Formula; Space group; Case; Functional; Remark; Result; observed
Ga5Al2SbAs6; R3m; -; HSE03; -; calculated E_gap 0.43 eV; -
PdNiSi2; Pmn21; +5.4% shear strain between [001] and [100]; GGA-PBE; -; "N(E) within ~0.2 eV of EF 0.321 states/eV per atom; total energy per atom referenced to zero strain 10.97 meV atom⁻¹; tangential stress 4.706 GPa"; -
hexagonal MnFeGe; #194; +2.25% shear strain between [1-100] and [0001]; PET-OMat-S (machine-learned potential); -; "total energy per atom referenced to zero strain 0.383 meV atom⁻¹; tangential stress 0.440 GPa"; -
SiGe3; P3m1; -; PET-OMAD-S (machine-learned potential); -; volume 22.0 Å³/atom; -
Fe2CoAu; P4/mmm; -4.5% biaxial strain in the (110) plane; GGA-PBE; -; calculated E_gap 0.00 eV; -
CoAl; R-3m; -1% biaxial strain in the (0001) plane; GGA-PBE; -; "cell parameter a 2.683 Å; lattice parameter c 24.61 Å; theoretical density 5.581 g/cc; average nearest-neighbour interatomic distance 2.469 Å; minimum first-shell distance around Al 2.502 Å; longest Al–neighbour distance in the first coordination sphere 2.850 Å"; unstrained CoAl (B2, Pm-3m): density 6.14 g/cm³ (from lattice parameters)
monoclinic GeSi5C5Sn; #8; +3.6% shear strain between [100] and [010]; GGA-PBEsol; -; "average nearest-neighbour interatomic distance 1.958 Å; minimum first-shell distance around C 1.881 Å; longest C–neighbour distance in the first coordination sphere 2.216 Å"; -
trigonal ZnGeN2; #156; +2.25% biaxial strain in the (0001) plane, other dimensions held; PET-OMat-S+D3(BJ) (machine-learned potential); -; lowest optical-branch frequency at the BZ center (negative for an imaginary mode) 123.8 1/cm; -
trigonal Te; -; -1.5% biaxial strain in the (0001) plane; PET-OMat-S+D3(BJ) (machine-learned potential); -; "total energy per atom referenced to zero strain 0.339 meV atom⁻¹; mean in-plane stress (negative in compression) -0.118 GPa"; -
cubic ZnTe; #216; +3.6% biaxial strain in the (001) plane; GGA-PBE; doubtful; average high-frequency dielectric constant 9.506; unstrained ZnTe (sphalerite, F-43m): electronic permittivity 7.28
monoclinic ordered Ta0.5Nb0.5As0.25P0.75; #5; +1% uniaxial strain along [100]; GGA-PBE; -; volume 16.4 Å³/atom; -
monoclinic ordered Sn0.5Ge0.5; #12; -; GGA-PBE; -; "electronic density of states at the Fermi level N(EF) 0.506 states/eV per atom; GH 22.11 GPa; modulus of elasticity (Hill average) 58.56 GPa"; -
HfZrO4; Cmmm; +0.5% biaxial strain in the (001) plane; HSE; -; calculated E_gap 5.18 eV; -
orthorhombic MnFePd3Ni3; #38; -; GGA-PBEsol; -; "cell parameter a 3.682 Å; cell parameter along the b axis 7.444 Å; lattice parameter c 7.313 Å; theoretical density 10.04 g/cc; average nearest-neighbour interatomic distance 2.549 Å"; -
orthorhombic Na2ZnSi2O6; #43; +0.75% uniaxial strain along [010]; GGA-PBE; -; volume 13.4 Å³/atom; unstrained Na2ZnSi2O6 (Fdd2): volume 12.87 Å³/atom (diffraction)
orthorhombic TiNbO4; #65; -2% biaxial strain in the (100) plane; GGA-PBEsol; -; volume 10.7 Å³/atom; -
NaLiNb2O4; P-3m1; -; HSE; -; calculated E_gap 2.34 eV; -
tetragonal Ba3La2Bi3; #115; on the lattice of Ba3Ca2Bi3; GGA-PBEsol; -; N(E) within ~0.2 eV of EF 1.270 states/eV per atom; -
Rb2PbSnCl6; P4/mmm; -; HSE06@PBE; -; calculated E_gap 1.94 eV; -
trigonal Al3P2As; #156; -3.6% biaxial strain in the (0001) plane, other dimensions held; mBJ; -; calculated E_gap 1.68 eV; -
hexagonal LiAu2; #191; -; LDA; -; "N(E) within ~0.2 eV of EF 0.257 states/eV per atom; avg. Fermi velocity vF 11.63 10⁵ m/s"; -
tetragonal ZnO; #123; -; rVV10; -; "cell parameter a 2.860 Å; lattice parameter c 3.516 Å; theoretical density 4.698 g/cc; average nearest-neighbour interatomic distance 2.022 Å; minimum first-shell distance around Zn 2.022 Å; longest Zn–neighbour distance in the first coordination sphere 2.022 Å"; ZnO (zincite, P63mc): density 5.68 g/cm³ (from specific gravity)
orthorhombic CoFe; #65; -2% biaxial strain in the (001) plane; GGA-PBEsol; -; "cell parameter a 2.733 Å; cell parameter along the b axis 3.921 Å; lattice parameter c 4.012 Å; theoretical density 8.865 g/cc; average nearest-neighbour interatomic distance 2.390 Å; minimum first-shell distance around Co 2.390 Å"; unstrained CoFe (wairauite, Pm-3m): density 8.23 g/cm³ (calculated from X-ray cell)
orthorhombic W2MoSi6; #21; -2% biaxial strain in the (001) plane; PET-OMat-S (machine-learned potential); -; lowest optical-branch frequency at the BZ center (negative for an imaginary mode) 145.4 1/cm; -
monoclinic ordered Ta0.25Nb0.75N; #12; -; r²SCAN; -; volume 10.8 Å³/atom; -
CdIn4As4S; R3m; -; GGA-PBEsol; -; volume 27.6 Å³/atom; -
LaLuIn2O6; I-42m; on the lattice of LaLuSc2O6; GGA-PBEsol; -; calculated minimum vertical band gap 2.528 eV; -
InAlNSb; P3m1; -; GGA-PBEsol; -; volume 21.3 Å³/atom; -
tetragonal ordered Sc0.5Al0.5N; #123; -; SevenNet-l3i5 (machine-learned potential); -; volume 10.2 Å³/atom; -
orthorhombic ordered Ga0.75Al0.25P; #25; -3% uniaxial strain along [001], other dimensions held; GGA-PBE; -; calculated minimum vertical band gap 1.435 eV; -
trigonal Cd3MgZn2O6; #157; -0.5% uniaxial strain along [11-20]; GGA-PBEsol; -; "total energy per atom referenced to zero strain 0.089 meV atom⁻¹; uniaxial stress (+ tensile, − compressive) -0.374 GPa"; -
B2 AgZn; -; -2% biaxial strain in the (001) plane; PET-OMAD-S (machine-learned potential); -; volume 15.1 Å³/atom; unstrained AgZn (Pm-3m): volume 15.72 Å³/atom (diffraction)